## C2HCl5 in Pnma, at 0.5 GPa
r2SCAN+D3(BJ) results
electron effective mass: 1.87 m_e

## Co2Al3 in P-3m1, +2% biaxial strain in the (11-20) plane
r²SCAN results
strain normal to the (11-20) plane: -1.388 %

## Ga2Al2PAs3 in P3m1, +2% uniaxial strain along [0001]
PET-OMAD-S (machine-learned potential) results
energy relative to the unstrained cell: 3.647 meV/atom
uniaxial stress, positive in tension: 2.612 GPa

## CsInCl3 in Pm-3m
LDA results
volume: 29.5 Å³/atom

## K2MnCl4Br2 in I4/mmm, +2.4% uniaxial strain along [001]
GW (G0W0 from r2SCAN) results
calculated band gap: 2.82 eV

## Mg3Y2Co2 in C2/m
PBEsol+DMFT results
calculated band gap: 0.00 eV

## Cs2MgSnSe4 in I-42m
WC results
hole mass (harmonic mean over directions): 0.578 m_e

## Heusler LuNi2Sn in Fm-3m
LDA results
volume: 15.1 Å³/atom
experiment: volume = 15.97 Å³/atom (diffraction)